formula; space group; theory; remark; ΔHf [eV per atom]; experimental value
MgLaNiSi2; I-4m2; DFT-r2SCAN; -; -0.59; -
monoclinic TaNb3BC3; Cm; N12; -; -0.27; -
monoclinic Ti8MgCd3; C2/m; DFT-HSE06; -; -0.07; -
Ag4InBi3Sb4; Pm; OFR2; doubtful: it relaxed to a cell whose proportions differ from the given one's by over 8%; 0.12; -
hexagonal MgCuGa; P-62m; DFT-HSE06; -; -0.16; -
cubic BaSrMg4; F-43m; DFT-r2SCAN; -; -0.10; -
orthorhombic CdZnHg2STe3; Amm2; DFT-PBEsol; -; -0.29; -
hexagonal ZrReSi; P-62m; DFT-PBEsol; -; -0.82; -
tetragonal Mg2Zr2Ag; I4/mmm; DFT-HSE06; -; -0.11; -
rhombohedral LaRhH6; R-3m; DFT-PBEsol; -; -0.52; -
orthorhombic Mo2AsP; Pmn2_1; DFT-HSE06; -; -0.47; -
cubic Cs2RuZnC6N6; Fm-3m; rSCAN; doubtful: it includes the strain energy of another functional's geometry; -0.29; -
cubic AuCu; Pm-3m; LAK; -; -0.05; AuCu (P4/mmm): formation enthalpy = -18 kJ/mol, or -0.093 eV/atom (320 K)
hexagonal ZrLiSi; P-6m2; DFT (LDA); -; -0.51; -
KRb2TlCl6; R-3; r2SCAN+SOC; -; -1.73; -
orthorhombic InAlAsBi; P222_1; DFT (LDA); -; -0.07; -